Calculated properties

Sc₄P₃Bi (Pm-3m) / MACE-MPA-0 (machine-learned potential) / bulk modulus B: 84 GPa
full-Heusler LuNi₂Sn / CHGNet 0.3.0 (machine-learned potential) / cell volume per atom: 16.5 Å3/atom [observed: volume = 15.97 Å³/atom (diffraction)]
Mn₂Ag₂AsS₆ (C2/m), spins alternating (100) planes / hybrid DFT (HSE06) (remark: doubtful: it includes the strain energy of another functional's geometry) / total energy relative to the ferromagnetically initialized calculation: 191.6 meV per Mn atom
TiCoNiZn (F-43m) / DFT (LDA) / density of electronic states g(E) within roughly 0.2 eV on either side of the Fermi level: 0.848 states/eV per atom / average electron speed at the Fermi level: 2.799 10⁵ m/s
Hf2ZrSiC4 (P3m1), P3m1 order with 40% unlike pairs / DFT (PBEsol) / energy measured from that of the P3m1 ordering with an unlike-pair fraction of 20%: 1.607 meV/atom
Sr₃Tl (P4/mmm) / r2SCAN+D3(BJ) / average electron speed at the Fermi level: 3.934 10⁵ m/s
CaAg₆Ge₂ (P4/mmm) / DFT (r2SCAN) / bulk modulus B: 83 GPa
Ba₂CoZnO₂S₂ (P3m1), +3.6% biaxial strain in the (0001) plane, other dimensions held / DFT (r2SCAN) / electron effective mass: 2.72 m₀
VMo₂Se₄Te₂ (P3m1) / TM / maximum local spin moment: 0.969 Bohr magnetons
Pt₂Si₃ (P6₃/mmc) / DFT (LDA) / E_f: -0.54 eV atom⁻¹
Ta₂VSnSe₈ (P3m1), -1% uniaxial strain along [11-20] / DFT (LDA) / density of electronic states g(E) within roughly 0.4 eV on either side of the Fermi level: 0.534 states/eV per atom / near-E_F spin polarization: 23.05 % / maximum local spin moment: 1.093 Bohr magnetons
Cs2SiF6 (Fm-3m), on the lattice of Cs2GeF6 / hybrid DFT (HSE06) / calculated lowest direct band-gap energy E_dir: 9.170 eV